First-principles data

Task: estimate the r²SCAN result for Pt$_8$CuAg$_3$ (No. 115) (remark: doubtful).
Answer: density of states within about 0.4 eV of the Fermi level 0.349 states/eV per atom

Task: estimate the GGA-PBEsol result for the (010) surface of CuGeO3 (P21/c) (6.8 Å film) (remark: doubtful: two programs disagree under PBEsol).
Answer: net magnetic moment 0.2 μB per atom

Task: estimate the LDA result for a Vac$_\text{Zr}$[0] center (site 2 of 2) in Zr$_2$Ti$_3$NbN$_6$ (No. 25) (48-atom cell, from the pure elements) (remark: doubtful: it includes the strain energy of another functional's geometry).
Answer: formation energy 4.7 eV

Task: estimate the r2SCAN+rVV10 result for a Mn$_\text{Cr}$ center in RbMgCrF$_6$ (No. 149) (1 in 6).
Answer: net spin moment of the cell 19 μB and largest spin moment on one atom 3.416 μB

Q: What does rMS-RPBEl give for CoPd$_8$ (No. 139)?
A: The density of states within about 0.4 eV of the Fermi level is 1.116 states/eV per atom, the spin polarisation near the Fermi level is -17.15 % and the largest spin moment on one atom is 2.299 μB.

Q: What does GGA-PBEsol give for Sn substituting for Sb (next to 4 Ga) in Ga2AlSb3 (P31m) (1 in 18)?
A: The calculated gap between filled and empty levels is 0.000 eV.

Task: estimate the vdW-DF result for a Se$_\text{Sb}$ center (site 2 of 3) in Ga$_6$P$_2$AsSb$_3$ (No. 156) (1 in 9).
Answer: calculated gap between filled and empty levels 0.000 eV

Q: What does r2SCAN+D3(BJ) give for Sb$_4$Sc$_3$BiSe$_6$Te$_6$ (No. 6)?
A: The formation energy is -0.8 eV per atom.

Task: estimate the GGA-PBEsol result for Gd$_2$CCl (No. 166).
Answer: lattice constant a 3.646 Å, lattice constant c 20.04 Å, density 7.817 g/cm³, mean distance to the nearest neighbour 2.589 Å and shortest distance between two atoms 2.475 Å
Experiment gives it a = 3.69, c = 20.308 Å (X-ray powder diffraction).

Task: estimate the GGA-PBEsol result for Ba4PdAu (C2/c).
Answer: volume 44 Å³ per atom

Q: What does r²SCAN give for La$_2$NiAgZn(001) surface (No. 11) (20.7 Å film)?
A: The work function is 2.9 eV.

Q: What does r2SCAN-L give for Pd$_2$PtF$_9$ (No. 150) (remark: doubtful: it includes the strain energy of another functional's geometry)?
A: The formation energy is -1.3 eV per atom.

Task: estimate the MACE-MPA-0 (machine-learned potential) result for CaNi$_4$Si$_2$(001) surface (No. 136) (7.2 Å film).
Answer: surface energy 1.7 J/m²

Q: What does TM give for Bi$_2$AsS(11$\bar{2}$0) surface (No. 166) (8.0 Å film) (remark: doubtful: it includes the strain energy of another functional's geometry)?
A: The surface energy is 0.4 J/m².

Q: What does GGA-PBEsol give for BaVNiP$_2$ (No. 119)?
A: The net magnetic moment is 0.2 μB per atom.

Q: What does SevenNet-l3i5 (machine-learned potential) give for a Vac$_\text{Ca}$[0] center in CaYPd$_4$Ga$_2$ (No. 187) (32-atom cell, from the pure elements)?
A: The formation energy is 2.8 eV.

Task: estimate the PET-OMat-S (machine-learned potential) result for the (100) surface of MnNi2Cu (I4/mmm) (5.4 Å film).
Answer: surface energy 2.1 J/m²

Q: What does HSE give for a neutral Al-on-Ga antisite (site 3 of 4) in Ga4AlAsSb4 (Imm2) (50-atom cell)?
A: The calculated widest gap near the Fermi level is 0.973 eV and the calculated gap between filled and empty levels is 0.973 eV.

Q: What does PET-OMAD-S (machine-learned potential) give for a B$_\text{Si}$ center (next to 2 Ge and 2 Si) in ordered Sn$_{0.1}$Ge$_{0.3}$Si$_{0.6}$ (No. 119) (1 in 30)?
A: The substitution energy is 0.4 eV.

Q: What does GGA-PBEsol give for ThPt$_2$(100) surface (No. 139) (6.2 Å film)?
A: The calculated band gap is 0.0 eV.
In experiments on bulk ThPt2 (I4/mmm), the band gap is 0 eV (metallic, no gap).

Q: What does HLE16 give for a neutral Ta vacancy in SrTa2O6 (P4/mmm) (36-atom cell)?
A: The net spin moment of the cell is 1 μB and the largest spin moment on one atom is 0.347 μB.

Task: estimate the HSE result for the (11-20) surface of YScAsTe (R3m) (6.0 Å film) (remark: doubtful: it includes the strain energy of another functional's geometry).
Answer: surface energy 1.1 J/m²

Q: What does GGA-PBEsol give for BaLa2Co (P-3m1)?
A: The lowest optical phonon at the zone centre (negative if imaginary) is 32.68 cm⁻¹.

Task: estimate the r²SCAN result for an As$_\text{Gd}$[0] center in GdZnAsO (No. 129) (32-atom cell).
Answer: net spin moment of the cell 49 μB and largest spin moment on one atom 6.927 μB